DFT results

When hexagonal ordered W0.25Mo0.75Se2 (P-6m2, #187) is calculated with PBE0@PBE, the calculated band gap is 1.95 eV.

When Ru2Ge3 (P-4c2) is calculated with r2SCAN, the calculated band gap is 0.46 eV. When it is measured, the band gap is 0.34 eV (tetragonal high-temperature phase, high-temperature phase, gap derived from resistivity, resistivity vs temperature).

When rocksalt HgTe is calculated with HSE06, the calculated band gap is 0.00 eV. When HgTe (phase not stated) is measured, the band gap is 0.0 eV (zero-gap material).

When Sn4Se5S3 (Cm) (+4.5% uniaxial strain along [001]) is calculated with HSE06@PBE, the calculated band gap is 1.30 eV.

When rhombohedral GeC (R-3m, #166) (P = 4.5 GPa) is calculated with PBE+D3, the calculated band gap is 0.55 eV.

When tetragonal LiAuSb (P4_2/mmc, #131) is calculated with LDA, the calculated band gap is 0.00 eV.

When HfSiC2 (R3m) is calculated with HSE06+D3(BJ)-ATM, the calculated band gap is 1.98 eV.

We ran HSE06 on a 2D form of HfSSe and found that its calculated band gap is 1.36 eV.

When trigonal Co5PtNi4 (P3m1, #156) is calculated with PBEsol, the calculated band gap is 0.00 eV.

When cubic NaLiO (F-43m, #216) is calculated with PBE, the calculated band gap is 2.93 eV.

When monoclinic CuIn4AuSn4 (C2, #5) is calculated with SCAN, the calculated band gap is 0.00 eV.

When orthorhombic ordered Ge0.5Si0.5O2 (Cmmm, #65) is calculated with PBEsol+D3(BJ), the calculated band gap is 2.90 eV.

When AlB3N4 (Imm2) (at 2 GPa) is calculated with r2SCAN+D3(BJ), the calculated band gap is 2.71 eV.

We ran TPSS on rhombohedral Li2ZrTeO6 (R3, #146) and found that its calculated band gap is 3.36 eV. As measured, it has a band gap of 4.06 eV.

We ran WC on tetragonal TiFeCoPt (P4mm, #99) and found that its calculated band gap is 0.00 eV.

When tetragonal PtCo2Al6 (P4/mmm, #123) (P = 6 GPa) is calculated with PBEsol, the calculated band gap is 0.00 eV.